Calculated properties

According to HSE06@PBE, Ag2CO3 (space group C2/m) (on the lattice of Na2CO3) has a calculated Eg of 2.2 eV. When unstrained Ag2CO3 (monoclinic, P21/m) is measured, the band gap is 2.36 eV (powder, UV-vis diffuse reflectance).

According to DFT-PBE, Ag3Cu2NiAl2 (space group Amm2) has a mean density of states in a window of roughly ±0.2 eV centred on EF of 0.347 states/eV per atom.

According to DFT-PBEsol, Hf2Nb2Mo2C5 (space group Cm) ((001) plane strained biaxially by +1.6%, remaining dimensions unchanged) has a mean density of states in a window of roughly ±0.4 eV centred on EF of 0.356 states/eV per atom, a ΔE vs. the undeformed cell of 10.52 meV/atom and an average in-plane stress (σxx + σyy)/2 (tensile > 0) of 8.537 GPa.

According to PBE+D3(BJ), alpha-titanium nitride bromide has a lattice parameter along the a axis of 3.347 Å, a lattice parameter b of 3.925 Å, a cell parameter along the c axis of 8.265 Å, a mass per unit volume of 4.336 g/cm^3, a mean NN distance of 2.199 Å and a shortest N nearest-neighbour distance of 2.000 Å. Measurements on TiNBr (Pmmn) find a = 3.927, b = 3.349, c = 8.332 Å (on the paper's own axes).